hexagonal Tl$_5$Pt$_3$Cs (space group No. 191); r2SCAN meta-GGA; atomic volume 29.9 Å³/atom
Na3ScBr6 (space group C2/m); r2SCAN+rVV10; atomic volume 28.7 Å³/atom [experiment: Na3ScBr6 (P-31c): volume = 29.78 Å³/atom (diffraction)]